First-principles data

MoWS3Se, 2D form by PBEsol (remark: doubtful) => IP 5.9 eV
Mo in Im-3m by SevenNet-l3i5 (machine-learned potential) => bulk modulus B0 272 GPa; vs experiment: bulk modulus 272 GPa
titanium nickelide in #187 by PET-MAD-S 1.6 (machine-learned potential) => cell volume per atom 13 Å³/atom; vs experiment: TiNi (P21/m): volume 13.69 Å³/atom (diffraction)
GaFeCd4O7 in #194 by PBE+U => largest atomic spin magnetic moment 4.300 μB
ReC2 in #194 by PBEsol => c-axis resistivity scaling figure of merit (ρ0λ) 6.737 10⁻¹⁶ Ω m²
ordered NbAs0.25P0.75 in #5, +2.4% biaxial strain in the (001) plane by r²SCAN => density of states within about 0.2 eV of the Fermi energy 0.133 states/eV per atom, ΔE vs. the undeformed cell 22.68 meV/atom, average in-plane stress (tensile positive) 9.055 GPa
MnPd2Sb in P4/mmm, P4/mmm order with 33% unlike pairs by PBE => cell volume per atom 17 Å³/atom; vs experiment: MnPd2Sb (Fm-3m): volume 16.48 Å³/atom (diffraction)
Pb3SnSe3Te in #6 by LDA (remark: doubtful: it includes the strain energy of another functional's geometry) => formation energy -0.4 eV/atom
hexagonal tungsten monocarbide by PBEsol => crystal density 15.79 g/cc, average nearest-neighbour interatomic distance 2.192 Å, cell parameter a 2.899 Å, cell parameter along the c axis 2.829 Å, average of the 6 shortest interatomic distances from the W site 2.192 Å; vs experiment: density 15.65 g/cm³ (powder), a = 2.9, c = 2.828 Å (WC type)
antiperovskite InSc3N, -0.5% biaxial strain in the (001) plane by PBEsol => density of states within about 0.2 eV of the Fermi energy 0.457 states/eV per atom, ΔE vs. the undeformed cell 0.782 meV/atom, average in-plane stress (tensile positive) -1.340 GPa
Ti6GaBSb in P-6, at 16 GPa by r²SCAN => cell volume per atom 14 Å³/atom
ZrSnS4 in Imma by PBEsol => cell volume per atom 23 Å³/atom
tungstia in #63, +3.6% uniaxial strain along [001] by r²SCAN (remark: doubtful) => reciprocal of the direction-averaged inverse hole effective mass 1.677 m0, ΔE vs. the undeformed cell 21.17 meV/atom
BiAlFe6N2 in #225 by PBE => cell volume per atom 12 Å³/atom
InAgOS in #156 by LDA => density of states within about 0.2 eV of the Fermi energy 0.418 states/eV per atom
indium gallium zinc oxide in #160, -3% uniaxial strain along [0001] by PET-OMAD-S (machine-learned potential) => cell volume per atom 12 Å³/atom
AlGaP2Se8 in C2 by r²SCAN => formation energy -0.4 eV/atom
VHfO4 in #14, on the lattice of TiVO4 by LAK => calculated band-gap energy 0.0 eV
Ni2Pd3CoSi3 in #119, at 12 GPa by r²SCAN => ΔV/V0 -5.870 %
CuSnZn2O4 in C2/m, -0.75% biaxial strain in the (001) plane by PBE => density of states within about 0.2 eV of the Fermi energy 0.213 states/eV per atom, ΔE vs. the undeformed cell 0.742 meV/atom, average in-plane stress (tensile positive) -0.999 GPa
AlGaInSb3 in #156, +1% biaxial strain in the (0001) plane by AM05 => ΔE vs. the undeformed cell 1.583 meV/atom, average in-plane stress (tensile positive) 0.997 GPa
TiHfPb2O6 in #107 by WC => reciprocal of the direction-averaged inverse hole effective mass 0.510 m0
PbCsBr2Cl in #123, +0.8% biaxial strain in the (100) plane by WC => conduction-band effective mass 0.20 m0
15R-zinc monosulfide by PBE+D3(BJ) => calculated direct band gap 1.993 eV; vs experiment: ZnS (zincblende, F-43m): band gap 3.7 eV (300 K)